Calculated properties

Cs2TlCl3 [No. 71], biaxially strained by +0.75% in the (001) plane
functional: DFT (PBEsol)
remark: without LO-TO splitting
highest optical phonon frequency at Γ: 129 cm^-1

sodium antimonite [No. 15]
functional: PBEsol+D3(BJ)
electron band mass: 0.43 m₀

TaWRu4Pt2 [No. 139]
functional: r2SCAN meta-GGA
volume per atom: 14.5 A^3/atom

SnSi7 [No. 160], biaxially strained by -1% in the (0001) plane
functional: r2SCAN meta-GGA
cell length a: 3.903 Å
lattice parameter c: 38.94 Å
density: 3.057 g cm⁻³
average nearest-neighbor distance ⟨dNN⟩: 2.371 Å
minimum first-shell distance around Sn: 2.489 Å
d_max from Sn to its first coordination shell: 2.590 Å

YMnFeAl2C [Pmmm]
functional: r2SCAN meta-GGA
remark: doubtful: the cell isn't fully relaxed
volume per atom: 14.0 A^3/atom

Sn2AsS [R-3m]
functional: PET-OMat-S (machine-learned potential)
lowest ω_opt(Γ) (< 0 if imaginary): 36.53 cm^-1

Sc6IrRu3Tl2 [I4mm]
functional: SG4
volume per atom: 18.1 A^3/atom

VFeBi [P63/mmc]
functional: HSE06 hybrid DFT
remark: doubtful: the cell isn't fully relaxed
calculated bandgap energy: 0.00 eV

BaPdPbSi2 [No. 107]
functional: optB88-vdW
volume per atom: 24.6 A^3/atom

Y2NiCuC [P4/mmm]
functional: HSE06 hybrid DFT
calculated bandgap energy: 0.00 eV

Au2GeS3 [No. 36]
functional: DFT (PBEsol)
volume per atom: 24.0 A^3/atom

Cs2MoOCl5 [No. 107]
functional: DFT (PBEsol)
remark: without LO-TO splitting
highest optical phonon frequency at Γ: 953 cm^-1

Y5SbP4 [No. 71], +4.5% [010]/[001] shear strain
functional: SevenNet-0 (machine-learned potential)
remark: without LO-TO splitting
highest optical phonon frequency at Γ: 293 cm^-1

Ti5Ag3 [No. 115]
functional: PET-OMat-S (machine-learned potential)
lowest ω_opt(Γ) (< 0 if imaginary): 98.69 cm^-1

PbSiGe6 [No. 82], biaxially strained by +1% in the (001) plane
functional: GFN1-xTB (tight binding)
remark: without LO-TO splitting
highest optical phonon frequency at Γ: 273 cm^-1

MgSiO3 [Ibam], +1.12% shear strain between [001] and [010]
functional: r2SCAN meta-GGA
average nearest-neighbor distance ⟨dNN⟩: 1.681 Å
minimum first-shell distance around Si: 1.614 Å
d_max from Si to its first coordination shell: 1.633 Å

SrLaAg2Sb2 [No. 164]
functional: PET-MAD-S 1.6 (machine-learned potential)
elastic constant C44: 28.70 GPa
ν_VRH: 0.266
aggregate compressional wave velocity VP: 3.493 km/s
polycrystalline transverse sound velocity: 1.971 km/s
Debye temperature from elastic constants: 215.5 K

Mn6AlGaN2 [Fm-3m]
functional: PET-OMat-S (machine-learned potential)
remark: without LO-TO splitting
highest optical phonon frequency at Γ: 643 cm^-1

Mo3TeS8 [No. 166]
functional: r2SCAN+rVV10
remark: doubtful: the cell and its end members may not have kept one structure
TeS2–MoS2 mixing energy (R-3m endmembers as reference): 115.4 meV atom⁻¹

LuSi2TaO8 [I-4]
functional: DFT (PBEsol)
directionally averaged hole effective mass (harmonic mean): 1.508 m₀
GH: 108.2 GPa
isotropic Young's modulus in the Voigt–Reuss–Hill (VRH) scheme: 282.0 GPa
elastic constant C11: 439.1 GPa
elastic constant C12: 189.7 GPa

In2BAlSb2P2 [No. 1]
functional: PET-OMat-S (machine-learned potential)
GH: 35.94 GPa
isotropic Young's modulus in the Voigt–Reuss–Hill (VRH) scheme: 90.62 GPa
ν_VRH: 0.261
empirical-model Hv: 5.426 GPa
aggregate compressional wave velocity VP: 4.775 km/s
polycrystalline transverse sound velocity: 2.716 km/s

Al5InSbAs5 [Cm]
functional: MACE-MPA-0 (machine-learned potential)
GH: 18.80 GPa
isotropic Young's modulus in the Voigt–Reuss–Hill (VRH) scheme: 50.32 GPa
maximum zone-centre phonon frequency ω_max of the modelled cell: 317.0 cm^-1
In6SbAs5–Al6SbAs5 mixing energy (Cm endmembers as reference): 19.95 meV atom⁻¹
ν_VRH: 0.338
empirical-model Hv: 2.839 GPa

boron phosphide [No. 187], -2% uniaxial deformation along [1-100]
functional: rVV10
remark: without LO-TO splitting
highest optical phonon frequency at Γ: 990 cm^-1
observed: unstrained BP (zinc blende, F-43m): highest zone-centre phonon = 794 cm⁻¹ (300 K, Raman scattering)

Mn2Fe2Ni [No. 107], +1% uniaxial deformation along [001]
functional: DFT-LDA
net spin moment: 2.55 μB per atom